Simulation summary

ScBi2SeS3Cl in Cm (+1.5% biaxial strain in the (001) plane) was studied in PET-OMat-S+D3(BJ) (machine-learned potential) (remark: doubtful: it relaxed to a cell whose proportions differ from the given one's by over 8%), where its strain-induced change in total energy equals 3.665 meV atom⁻¹ and its mean biaxial stress (tension positive) equals 1.661 GPa. Within DFT-PBEsol, Ga2Al4AsSb5 in Pmm2 is found to have a V/N of 28.0 Å³ per atom. Within DFT-HSE06, Y$_{4}$Co$_{3}$Pt in P4/mmm, no. 123 is found to have a calculated bandgap energy of 0.00 eV. Ni2V2Se3S3 in Pm was studied in DFT-r2SCAN, where its density of electronic states g(E) within roughly 0.2 eV on either side of the Fermi level equals 0.575 states/eV per atom. Within PET-OMat-S (machine-learned potential), NbPtCo2 in Amm2 is found to have a V/N of 13.5 Å³ per atom. Within r²SCAN+D3(BJ)-ATM, MgPd$_{6}$Ga in P4/mmm, no. 123 is found to have a density of electronic states g(E) within roughly 0.2 eV on either side of the Fermi level of 0.929 states/eV per atom. Within DFT-r2SCAN, CrCoCuSn in P4/nmm, no. 129 is found to have a total magnetic moment per atom of 1.08 μB/atom. Within SCAN+rVV10, TiNbCu4Al2 in P4/mmm (+2% biaxial strain in the (001) plane) (remark: doubtful) is found to have a total magnetic moment per atom of 0.13 μB/atom. Sr2GaP2O8F2 in P21/c (+0.75% biaxial strain in the (001) plane) was studied in DFT-PBEsol (remark: without LO-TO splitting), where its highest Γ-point phonon frequency equals 1041 cm-1. Within DFT-HSE06, SrGeH6 in R-3m is found to have a calculated E$_{g}$ (direct) of 2.815 eV, a G$_{VRH}$ of 23.17 GPa, an aggregate Young's modulus Y (VRH) of 58.24 GPa, a second-order elastic constant C$_{11}$ of 70.38 GPa, a second-order elastic constant C$_{12}$ of 20.20 GPa and a second-order elastic constant C$_{13}$ of 12.47 GPa. Within DFT-HSE06, K$_{5}$CuAs$_{2}$ in R$\bar{3}$m, no. 166 (remark: doubtful) is found to have a hole conductivity effective mass (directional harmonic mean) of 1.284 m_e. Experiment gives unstrained SnS2 (hexagonal, P-3m1) a band gap of 2.3 eV. Within B1WC, tin disulfide in P2$_{1}$/c, no. 14 (-3% equibiaxial strain in (100)) is found to have a calculated bandgap energy of 3.00 eV. Cs$_{2}$Na$_{2}$NiPdSe$_{4}$ in Pmm2, no. 25 was studied in CAM-B3LYP, where its calculated bandgap energy equals 3.85 eV. Within TASK, ScTiNO$_{2}$ in Imma, no. 74 is found to have a calculated E$_{g}$ (direct) of 0.614 eV. ZrTi$_{2}$SnS$_{8}$ in P2, no. 3 was studied in r²SCAN+D3(BJ), where its V/N equals 21.1 Å³ per atom. When SnSb (alloy, R-3m) is measured, the band gap is 0 eV (metallic, no gap). SnSb in R3m was studied in DFT-r2SCAN, where its calculated bandgap energy equals 0.00 eV. Nb$_{3}$V$_{2}$Te$_{4}$ in Cm, no. 8 was studied in DFT-HSE06, where its calculated bandgap energy equals 0.00 eV. SrCuMnGe$_{2}$ in I$\bar{4}$m2, no. 119 (+3% uniaxial strain parallel to [001]) was studied in DFT (LDA), where its density of electronic states g(E) within roughly 0.2 eV on either side of the Fermi level equals 0.613 states/eV per atom, its spin polarization around the Fermi energy equals -4.09 %, its maximum atom-resolved spin moment equals 2.641 μB, its E$_{MAE}$ (easy axis > 0) equals -0.028 meV atom⁻¹, its K$_{u}$ equals -0.248 MJ/m³ and its m$_{L}$ (most magnetic element) equals 0.018 μB. Within DFT-r2SCAN, Zr$_{2}$NiSbP in P6$_{3}$/mmc, no. 194 (+2.4% equibiaxial strain in (0001)) is found to have a lattice constant a of 3.933 Å, a length of lattice vector c of 13.97 Å, a mass per unit volume of 6.989 g/cc, a ⟨d$_{NN}$⟩ of 2.619 Å, a minimum first-shell distance around Sb of 2.907 Å and a longest center-to-vertex distance in the Sb coordination polyhedron of 2.907 Å. In the lab, C11H6ClO3P (P-1) at ambient pressure shows a volume of 11.48 Å³/atom (143 K, diffraction). Within PET-MAD-S 1.6+D3(BJ) (machine-learned potential), C11H6ClO3P in P-1 (at 3 GPa) is found to have a V/N of 9.5 Å³ per atom. Sn$_{2}$BiAsSe$_{5}$ in Cmc2$_{1}$, no. 36 was studied in PET-OMAD-S (machine-learned potential) (remark: without LO-TO splitting), where its highest Γ-point phonon frequency equals 194 cm-1. Within DD-RSH-CAM+SOC, YCuSnS3 in #11 (+3% biaxial strain in the (001) plane) is found to have a calculated bandgap energy of 2.33 eV. BaSiO3 in R-3m was studied in BLYP, where its G$_{VRH}$ equals 81.68 GPa, its aggregate Young's modulus Y (VRH) equals 201.0 GPa, its second-order elastic constant C$_{11}$ equals 244.1 GPa, its second-order elastic constant C$_{12}$ equals 85.22 GPa and its second-order elastic constant C$_{13}$ equals 27.67 GPa. Within TASK, BeMnTe2 in I-42d is found to have a calculated bandgap energy of 2.91 eV. Within optB86b-vdW, Hf4MoS8Te2 in P3m1 is found to have a calculated bandgap energy of 0.00 eV. Within DFT-r2SCAN, AgZn2GaO4 in I-42m (at 4 GPa) is found to have a V/N of 12.3 Å³ per atom. CdHg$_{3}$STe$_{3}$ in Amm2, no. 38 (constrained to the MgHg$_{3}$STe$_{3}$ lattice) was studied in N12, where its G$_{VRH}$ equals 13.83 GPa, its aggregate Young's modulus Y (VRH) equals 37.51 GPa, its Poisson's ratio ν$_{H}$ in the Hill approximation equals 0.356, its speed of sound (longitudinal, polycrystalline) equals 2.917 km s⁻¹, its S-wave velocity of the polycrystalline material equals 1.380 km s⁻¹ and its elastic-constant Debye temperature T$_{D}$ equals 145.2 K. Hf$_{2}$Ge$_{2}$TiO$_{10}$ in R3m, no. 160 was studied in MS1, where its calculated bandgap energy equals 2.05 eV. Within LAK, silver aluminate in Pna2$_{1}$, no. 33 (remark: doubtful: it includes the strain energy of another functional's geometry) is found to have an enthalpy of formation of -2.23 eV/atom. Within DFT-r2SCAN, IrAsO$_{4}$ in C2/c, no. 15 is found to have a density of electronic states g(E) within roughly 0.4 eV on either side of the Fermi level of 0.389 states/eV per atom. Within SevenNet-0 (machine-learned potential), Li$_{3}$NiO$_{2}$ in P4$_{2}$/mnm, no. 136 is found to have a lowest optical phonon frequency at Γ (imaginary shown as negative) of -189.6 cm-1. Within DFT-PBEsol, Ni$_{3}$AuSn$_{2}$ in P3m1, no. 156 is found to have a calculated bandgap energy of 0.00 eV.